Measurements on CoSi2 (Fm-3m) find a work function of 4.77 eV (photoemission in ultrahigh vacuum). DFT-LDA predicts that fluorite-type CoSi<sub>2</sub> (111) (9.3 Å thick film) has a WF of 5.38 eV.
r2SCAN meta-GGA gives the (010) surface of Hf3Zr3SiC2N3 (space group Cm) (5.0 Å film) a WF of 3.20 eV.
r2SCAN meta-GGA predicts that As at the Te position (As<sub>Te</sub>) in a sheet of Pt1 Se3 Te1 Ti1 (25% As doping) (remark: doubtful) has a WF of 4.97 eV.
As measured, Ge (cubic, Fd-3m) has a work function of 4.8 eV (300 K). revPBE predicts that Ge (0001) (space group P6<sub>3</sub>/mmc, No. 194) (7.4 Å thick film) has a WF of 3.63 eV.
r2SCAN+D3(BJ)-ATM gives Al2 Cu1 (010) (space group Cmcm, No. 63) (5.8 Å thick film) a WF of 4.52 eV.
When the (111) surface of Ag (Fm-3m) is measured, the work function is 4.6 eV (fcc, (111) face, 300 K, UPS secondary electron cutoff). DFT-LDA predicts that 3C-Ag (111) (21.5 Å thick film) has a WF of 4.81 eV.
Experimentally, Te (P3121) has a work function of 4.95 eV. r2SCAN+rVV10 gives the (0001) surface of trigonal Te (space group P3121) (8.0 Å film) a WF of 5.08 eV.
DFT (PBE) gives Ge1 Sc1 (110) (space group Cmcm, No. 63) (11.1 Å thick film) a WF of 2.49 eV.
DFT (PBEsol) predicts that C11b Hf<sub>2</sub>Cu (110) (11.0 Å thick film) has a WF of 4.06 eV.
DFT (PBEsol) predicts that a (0001)-oriented film of Ga3 Pt2 (~10 Å thick) has a WF of 4.30 eV.
DFT (PBE) gives a (111) film of AuGa2 (about 14 Å thick) a WF of 4.28 eV.
DFT (PBEsol) predicts that the (100) surface of NiPdGe2 (space group Pmn21) (7.0 Å film) has a WF of 4.62 eV.
r2SCAN+D3(BJ) gives the (110) surface of LiAg2Cd (space group Fm-3m) (4.7 Å film) a WF of 3.83 eV.
Experiment gives Ca2N (R-3m) a work function of 2.6 eV (plane perpendicular to the anionic electron layer). r2SCAN+D3(BJ) predicts that the (10-11) surface of Ca2N (space group R-3m) (9.1 Å film) has a WF of 2.38 eV.
DFT-LDA gives the (010) surface of FeB4 (space group Pnnm) (10.5 Å film) (remark: doubtful) a WF of 6.06 eV.
optB88-vdW gives a (110) film of Hf2Au (about 9 Å thick, with Cd for the outermost Au) a WF of 4.01 eV.
DFT (PBE) gives Pt1 Zn1 Zr4 (100) (space group C2/m, No. 12) (16.1 Å thick film) (remark: doubtful: the cell's symmetry or starting geometry may have kept it from a lower structure) a WF of 3.16 eV.
DFT (PBEsol) gives rocksalt InN (001) (4.7 Å thick film) (remark: doubtful) a WF of 4.26 eV.
DFT-LDA predicts that AuCu3-type MgPd<sub>3</sub> (111) (6.8 Å thick film) has a WF of 5.00 eV.
PBE+D3(BJ) gives a sheet of ZrSeTe (space group P-3m1) (1 layer) a WF of 4.88 eV.
DFT (PBEsol) gives the (001) surface of Ta3Ge4Si2 (space group C2) (13.4 Å film) a WF of 4.37 eV.
r2SCAN meta-GGA predicts that Ni3 Te2 (001) (space group P2<sub>1</sub>/m, No. 11) (15.2 Å thick film) has a WF of 4.70 eV.
DFT (PBE) gives Ge1 Rh1 (11-20) (space group P6<sub>3</sub>mc, No. 186) (7.4 Å thick film) a WF of 4.33 eV.
DFT (PBEsol) gives the (10-10) surface of α-Ta2C (space group P-3m1) (8.0 Å film) a WF of 3.76 eV.